DFT results

Mn3Cr3Fe5Si5 (space group R3m, rhombohedral)
functional: TM
remark: doubtful: the average over energy may be far from the value at the Fermi level itself, and can even change the other way
average DOS within approximately ±0.4 eV of the Fermi level: 0.599 states/eV per atom

Ti6GaSi (space group P-6m2), Ge substituting for Si, 1 in 6
functional: LDA
remark: doubtful: it includes the strain energy of another functional's geometry
substitution energy E_sub: 0.19 eV

Ba2NiF6 (space group P-3m1, trigonal)
functional: r2SCAN
Voigt–Reuss–Hill shear modulus: 37.50 GPa
aggregate Young's modulus Y (VRH): 97.49 GPa
C11: 133.0 GPa
C12: 53.47 GPa
C13: 58.50 GPa
C33: 123.8 GPa

ordered Ga0.125Al0.875P (space group P3m1, trigonal), neutral point defect v_P (site 4 of 8), 64-atom simulation cell, with respect to the elemental phases
functional: PBEsol
formation enthalpy: 3.91 eV

Sc4AsSe4(110) slab (space group I4/m, tetragonal), 6.0 Å slab
functional: r²SCAN+rVV10
average DOS within approximately ±0.2 eV of the Fermi level: 0.662 states/eV per atom

Rb2K2Mg4BiSb3 (space group I4mm)
functional: PBEsol
remark: doubtful
directional harmonic mean hole mass ⟨1/mh*⟩⁻¹: 0.471 mₑ

ordered GeS0.5Te0.5 (space group Pmc21, orthorhombic), point defect Al_Ge (next to 1 S), substituted fraction x = 1/16
functional: HSE06
theoretical energy separation between the highest filled and lowest empty states: 0.000 eV

YSc5Ga2O2 (space group Amm2, orthorhombic)
functional: PBEsol
theoretical band gap: 0.00 eV

TaNb2Mo3 (space group Cmmm, orthorhombic), point defect Mn_Mo (next to 4 Mo and 4 Nb), substituted fraction x = 1/12
functional: PBEsol
average DOS within approximately ±0.4 eV of the Fermi level: 0.728 states/eV per atom

InAl4N5 (space group I4/m)
functional: MS0
V/N: 9.2 A^3/atom

Ca2SnSe4 (space group Pbam, orthorhombic)
functional: HSE06
remark: doubtful
theoretical largest energy gap near the Fermi level: 0.956 eV

MnSnS4 (space group P2/m, monoclinic), 2D form, 1 monolayer
functional: LDA
vacuum work function: 6.50 eV

Zr3Ni2Si4 (space group C2/m, monoclinic), point defect W_Zr (13-fold site), substituted fraction x = 1/9
functional: r2SCAN
average DOS within approximately ±0.4 eV of the Fermi level: 0.379 states/eV per atom

HfTiCu(110) slab (space group P4/nmm, tetragonal), 8.6 Å slab
functional: HISS
vacuum work function: 4.15 eV

K2HSBr (space group P21/m), neutral S interstitial, 40-atom cell
functional: HSE06
theoretical largest energy gap near the Fermi level: 3.830 eV
theoretical energy separation between the highest filled and lowest empty states: 3.830 eV

Ti2CN (space group P3m1, trigonal), point defect Mn_Ti (site 6 of 6), substituted fraction x = 1/24
functional: r2SCAN
average DOS within approximately ±0.4 eV of the Fermi level: 0.278 states/eV per atom
spin polarisation near the Fermi level: 5.28 %
M_tot per cell: 4.649 μ_B
maximum local spin moment: 3.974 μ_B

SrTe (space group P63/mmc), (10-10) surface, 8.0 Å film
functional: evGW0@PBEsol
theoretical direct band gap: 4.069 eV
measured: bulk SrTe (Fm-3m): smallest direct gap 3.6 eV (optical spectroscopy)

Ni2CuSn (space group P4/mmm, tetragonal), neutral point defect Cu_Sn, 32-atom simulation cell, with respect to the elemental phases
functional: LDA
remark: doubtful: it includes the strain energy of another functional's geometry
formation enthalpy: 0.99 eV

Ba3Pd2Cu2(010) slab (space group C2/m, monoclinic), 6.6 Å slab
functional: r2SCAN
vacuum work function: 2.72 eV

Cd3HgS2Se2(11-20) slab (space group R3m, rhombohedral), 10.5 Å slab
functional: LDA
ionization potential (IP): 5.77 eV

SrCaS2O8 (space group P-3m1, trigonal), point defect N_O (1-fold site), substituted fraction x = 1/24
functional: r2SCAN
M_tot per cell: 1 μ_B
maximum local spin moment: 0.508 μ_B

Ti3W5 (space group C2/m, monoclinic), neutral point defect Ti_W (next to 2 Ti and 6 W), 24-atom supercell
functional: r²SCAN+SOC
average DOS within approximately ±0.4 eV of the Fermi level: 0.975 states/eV per atom

WSi2C3 (space group P3m1, trigonal)
functional: TM
average DOS within approximately ±0.4 eV of the Fermi level: 0.311 states/eV per atom

Mg4Zn3O7 (space group R3, rhombohedral), point defect Al_Zn, substituted fraction x = 1/6
functional: PBEsol+SOC
theoretical largest energy gap near the Fermi level: 2.467 eV
theoretical energy separation between the highest filled and lowest empty states: 0.000 eV